First-principles data

HfN4Ti4 (#87) by OFR2 -> density of states within about 0.4 eV of the Fermi energy 0.463 states/eV per atom
lithium aluminum selenide (010) surface (#33), slab thickness = 4.1 Å by HSE06 -> computed band gap 3.75 eV; vs experiment: bulk LiAlSe2 (Pna21): band gap = 3.6 eV (powder, optical band gap)
As2CaFeNi (100) surface (#119), slab thickness = 6.0 Å by r2SCAN (remark: not the ground state) -> mean NN distance 2.449 Å, film thickness measured between the outermost atomic centers 4.412 Å, minimum distance between any two atoms 2.259 Å
C3NTi3V (#160), point defect O_N, on 1 of 4 sublattice sites by r2SCAN -> density of states within about 0.4 eV of the Fermi energy 0.357 states/eV per atom
NiTe (R3m), (11-20) surface, 10.3 Å film by PBEsol -> density of states within about 0.2 eV of the Fermi energy 0.563 states/eV per atom
ordered CsCuCdSe0.5S1.5 (#8) by PBEsol -> maximum zone-centre vibrational frequency of the computational cell 397.5 1/cm
AuLaPd2 (#51) by MACE-MPA-0 (machine-learned potential) -> bulk modulus B0 92 GPa
I4SSeSr4 (#12) by r2SCAN+D3(BJ) -> mass density 4.237 g cm⁻³, mean NN distance 3.161 Å, a 22.88 Å, unit cell dimension b 4.515 Å, unit cell dimension c 7.822 Å, conventional unit cell angle β 110.0 deg